Calculated properties

PET-OMat-S (machine-learned potential) run on TlBiS2 in R-3m finished: volume per atom = 27.7 Å³ per atom [observed: volume = 26.59 Å³/atom (295 K, diffraction)]